Simulation summary

MoSTe (R3m) by rVV10 → calculated band gap 0.4 eV
Cd2AsCl (P3m1), (11-20) surface, 6.7 Å film by DFT-PBE → ionization potential 5.3 eV
CCaFKO₃ (P-6m2), (11-20) slab, 10.2 Å thick film by DFT-PBEsol → surface energy 0.5 J/m2
spinel magnesium indium sulfide by RPBE → volume 24 Å³/atom [lab value: volume 21.80 Å³/atom (diffraction)]
Ta2NbC3 (P-3m1) by DFT-PBEsol → elastic constant C33 571.7 GPa, elastic constant C44 269.2 GPa, Poisson's ratio (Hill average) 0.229, longitudinal speed of sound in a polycrystal 7.155 km/s, transverse speed of sound in a polycrystal 4.242 km/s, elastic Debye temperature 629.6 K
InN₄Sc₂Y (I-4m2), (1 0 0) slab, 11.6 Å thick film by DFT-PBE → ionization potential 3.7 eV
ordered In₀.₁₂₅Ga₀.₆₂₅Al₀.₂₅N (I-4m2), neutral point defect Al_{Ga} (site 1 of 2), supercell of 32 atoms by DFT-PBEsol → mean outward shift of the defect site's first shell of neighbours -0.045 Å, largest shift of a host atom 0.046 Å
ordered Hf₀.₂₅Zr₀.₇₅O₂ (Pmm2), point defect Nb_{Zr} (site 1 of 2), substituted fraction x = 1/6 by DFT-PBE → net spin moment of the cell 1 μB, largest spin moment on one atom 0.445 μB
VOF (vanadium(III) oxyfluoride) (R-3m), point defect Ti_{V}, substituted fraction x = 1/8 by DFT-PBEsol → lattice constant a 3.364 Å, lattice constant c 17.59 Å, mean distance from the doped site to its 8 nearest neighbours 2.126 Å, change in volume per atom 0.592 %
HfC (hafnium carbide) (P6₃mc), (10-10) slab, 9.8 Å thick film by DFT (r2SCAN) → electron affinity 3.3 eV
TiMoAl4 (Amm2), under -1% of biaxial strain in the (010) plane (on the ordered crystal's own axes) by DFT-PBEsol → density of states within about 0.4 eV of the Fermi level 0.619 states/eV per atom
beta-silver telluride, (0 1 0) slab, 4.4 Å thick film by DFT (LDA) → ionization potential 4.5 eV
Co2CuAl (C2/c), (001) surface, 4.1 Å film by DFT-PBEsol → magnetic moment 0.6 μB/atom
F₃GeTl (P2₁/m), 2D sheet, 2L by rev-vdW-DF2 → electron effective mass 0.85 m_e
Bi₃SSbTe₅ (P1), neutral point defect Vac_{Bi} (site 2 of 3), 30-atom supercell, referenced to the pure elements by r²SCAN+rVV10 (remark: doubtful: it includes the strain energy of another functional's geometry) → formation energy 1.8 eV
zincblende zinc sulfide, (1 1 0) slab, 9.6 Å thick film by Stillinger-Weber (force field) → surface energy 1.2 J/m2
Mo₂P₄TaW (Amm2), point defect S_{P} (next to 3 Mo, 1 Ta and 2 W), doped with 25% sulfur by DFT-PBEsol → density of states within about 0.4 eV of the Fermi level 0.458 states/eV per atom
NbTe₈W₃ (Pm), neutral point defect Vac_{Te} (site 3 of 8), 24-atom supercell, referenced to the pure elements by MACE-MPA-0 (machine-learned potential) (remark: doubtful: it includes the strain energy of another functional's geometry) → formation energy 2.2 eV
ordered In₀.₅Ga₀.₅S₀.₅Se₀.₅ (R3m), 2D sheet, 1 monolayer by PBE+D3(BJ) → mean distance to the nearest neighbour 2.509 Å, height between the outermost atoms 5.023 Å, lattice constant a 3.816 Å
Mo₂Nb (Fmmm), (1 0 0) slab, 4.8 Å thick film by PET-OMAD-S (machine-learned potential) → surface energy 3.2 J/m2
O1-nickel dioxide (P-3m1), neutral point defect Fᵢ, 27-atom simulation cell, Ni-rich chemical potentials by WC (remark: doubtful: it includes the strain energy of another functional's geometry) → formation energy 1.5 eV
RuMo (R-3m), (11-20) surface, 9.7 Å film by DFT-PBEsol (remark: doubtful: it includes the strain energy of another functional's geometry) → surface energy 2.8 J/m2
Rh2CdPb2Ge (Fmm2) by SevenNet-0 (machine-learned potential) → volume 21 Å³/atom
TaWMo (I4mm), (100) surface, 7.9 Å film by DFT-PBEsol → work function 4.1 eV
ordered Mg₀.₅Zn₀.₅SnO₃ (R3), neutral point defect Vac_{Zn}, supercell of 40 atoms by DFT-PBEsol → calculated widest gap near the Fermi level 2.117 eV, calculated gap between filled and empty levels 0.000 eV
ordered PtGe₀.₅Si₀.₅ (P2₁/m) by DFT-PBE → density of states at the Fermi level 0.237 states/eV per atom
In2Al3Sb5 (R3m), (11-20) surface, 9.0 Å film by HSE06+D3(BJ)-ATM → calculated smallest direct gap 1.681 eV
In2GaSe3 (Cm) by PBE+D3(BJ) → formation energy -0.5 eV/atom
KMgSb (P4/nmm), (1 0 0) slab, 9.7 Å thick film by HSE06@PBE → electron affinity 2.4 eV
ordered NbAs₀.₅P₀.₅ (Imm2), (0 1 0) slab, 5.1 Å thick film by optB88-vdW → density of states within about 0.2 eV of the Fermi level 0.877 states/eV per atom
Hf2Pt2SeS3Te4, sheet by PET-OMAD-S (machine-learned potential) → energy of mixing from HfPtS2Te2 and HfPtSe2Te2 as such sheets -12.06 meV/atom
Ge₂O₆Sn (C2/c), (0 0 1) slab, 10.6 Å thick film by LAK → electron affinity 5.7 eV